Simulation summary

According to PET-OMat-S+D3(BJ) (machine-learned potential), 1T-HfS2 (#164) (-3.6% (0001) biaxial strain) has a strain-induced change in total energy of 32.55 meV/atom and an average in-plane stress (tensile positive) of -6.867 GPa.
According to B3LYP, Hf2GeSiO8 (#35) has a calculated bandgap of 4.87 eV.
According to DFT-PBE, La2Ni2Ga3Al (#38) (-3% (010) biaxial strain) has a volume per atom of 19.5 Å3/atom.
Experimentally, Ta2N (phase not stated) has a formation enthalpy of -65 kcal/mol (298 K). According to TPSS, Ta2N (#141) (remark: doubtful: it includes the strain energy of another functional's geometry) has a heat of formation of -0.86 eV/atom.
At the DFT-PBE level, Al2NP (#26) (remark: without LO-TO splitting) shows a highest Γ-point phonon frequency of 645 cm^-1.
Experiment gives unstrained NiWO4 (P2/c) a volume of 10.65 Å³/atom (diffraction). At the SevenNet-l3i5 (machine-learned potential) level, monoclinic NiWO4 (uniaxial [100] strain of +3%) (remark: not the ground state) shows a volume per atom of 11.4 Å3/atom.
At the GLLB-SC level, Ga5P2As2Sb (Cm) (+2% biaxial strain in the (001) plane) shows a calculated bandgap of 0.96 eV.
At the MACE-MPA-0 (machine-learned potential) level, Ba3SnNb2O9 (#123) shows a volume per atom of 14.6 Å3/atom.
At the DFT-PBEsol level, Ba2OsH6 (#225) shows a lowest optical phonon frequency at Γ (imaginary shown as negative) of 100.2 cm^-1 and an ε∞ (isotropic average) of 4.610.
In the lab, unstrained FeGe0.5Si0.5 (alloy, P213) shows a saturation moment per atom of 0.1 μB (polycrystal, spontaneous moment). At the DFT-PBEsol level, ordered FeGe0.5Si0.5 (#187) (biaxially strained by +3% in the (0001) plane, cell otherwise fixed) shows a total magnetic moment per atom of 0.56 μ_B/atom.
According to DFT-PBEsol, TaW7 (Cmmm) has a volume per atom of 15.9 Å3/atom.
At the DFT-PBEsol level, PtCu3Al8 (#21) (-3% (100) biaxial strain) shows a DOS within ~0.4 eV of EF of 0.392 states/eV per atom and an average in-plane stress (tensile positive) of -6.914 GPa.
According to DFT-PBEsol, MgZnAl4O8 (#216) (-0.75% (111) biaxial strain) has a volume per atom of 9.4 Å3/atom.
According to DFT-PBE, CoCu (#227) (remark: doubtful: it includes the strain energy of another functional's geometry) has an energy relative to the R-3m ordering of -5.625 meV/atom.
At the MACE-MPA-0 (machine-learned potential) level, Th2PtAu3 (#187) (remark: without LO-TO splitting) shows a highest Γ-point phonon frequency of 139 cm^-1.
At the PBE+U level, Na2MgMn3O8 (#166) shows a calculated band gap on the k-point mesh, which may exceed the true gap (0 if below 0.1 eV) of 1.21 eV.
In the lab, Pb0.5Sr0.5TiO3 (alloy) shows an optical gap of 3.55 eV (film). At the DFT-HSE06 level, PbSrTi2O6 (#38) shows a calculated bandgap of 3.84 eV.
When Ge (Fd-3m) at ambient pressure is measured, the shear modulus is 54.8 GPa and the Young's modulus is 128 GPa. According to DFT-PBEsol, Ge (#221) (under an applied pressure of 10 GPa) has a DOS within ~0.2 eV of EF of 0.418 states/eV per atom, an average electron speed at the Fermi level of 14.95 10⁵ m/s, a Hill shear modulus of 30.78 GPa, an isotropic Young's modulus in the Voigt–Reuss–Hill (VRH) scheme of 85.33 GPa, an elastic modulus C11 of 264.3 GPa and an elastic modulus C12 of 55.68 GPa.
At the PET-OMat-S+D3(BJ) (machine-learned potential) level, WMoSe2Te2 (P3m1) shows a volume per atom of 21.9 Å3/atom.
According to DFT-r2SCAN, TaVN2 (#156) (uniaxial [0001] strain of -1%) has a unit-cell parameter a of 3.541 Å, a lattice constant c of 12.52 Å, a density of 9.527 g/cc, a ⟨dNN⟩ of 2.010 Å, a shortest V nearest-neighbour distance of 1.937 Å and a largest V–ligand distance in the first coordination shell of 2.131 Å.
At the PW91+SOC level, Ta3Ge2Si4 (C2) shows a DOS within ~0.2 eV of EF of 0.377 states/eV per atom.
According to SevenNet-0 (machine-learned potential), W2NbSi6 (Fmmm) has a lowest optical phonon frequency at Γ (imaginary shown as negative) of 74.70 cm^-1.
According to PET-OMat-S+D3(BJ) (machine-learned potential), Cd2Zn3S5 (R3m) (-3% biaxial strain in the (11-20) plane) has a volume per atom of 21.0 Å3/atom.
According to DFT-r2SCAN, Ga3AlN4 (P3m1) has a density of 5.426 g/cc, a ⟨dNN⟩ of 1.925 Å, a unit-cell parameter a of 3.167 Å, a lattice constant c of 10.29 Å and an average distance from the N site to its 4 nearest neighbors of 1.937 Å.
According to PET-MAD-S 1.6 (machine-learned potential), TiWO5 (Pmn21) has a volume per atom of 13.1 Å3/atom.
Experimentally, CdCr2Se4 (Fd-3m) has a Debye temperature of 237 K (polycrystal, calorimetric, low-temperature heat capacity). At the DFT-PBE level, spinel CdCr2Se4 (#227) shows a maximum spin magnetic moment on a single atom of 2.997 μB, an isotropic Poisson ratio (VRH) of 0.332, a longitudinal acoustic velocity (polycrystalline average) of 4.257 km/s, a transverse wave speed cT in a polycrystalline solid of 2.136 km/s and a Debye temperature (elastic) of 251.1 K.
According to DFT-PBEsol, K2TaBiO6 (#123) (under an applied pressure of 4 GPa) has a calculated bandgap of 0.00 eV.
At the DFT-PBE level, CoNi2Al3 (#11) shows a DOS within ~0.4 eV of EF of 0.564 states/eV per atom.
According to mBJ, ZnHfSi2O7 (#5) has a hole conductivity effective mass (directional harmonic mean) of 2.165 m_0.
At the DFT-PBEsol level, ScPb2TaO6 (#38) (uniaxial [001] strain of +0.5%) shows a lowest optical phonon frequency at Γ (imaginary shown as negative) of 45.39 cm^-1.
According to PBE0+D3(BJ)-ATM, Mg3ZnO4 (P4/mmm) (at 20 GPa) has a calculated bandgap of 5.93 eV.
At the DFT-PBEsol level, Hf2Zr3Se10 (C2/m) (remark: doubtful: it includes the strain energy of another functional's geometry) shows a heat of formation of -1.09 eV/atom.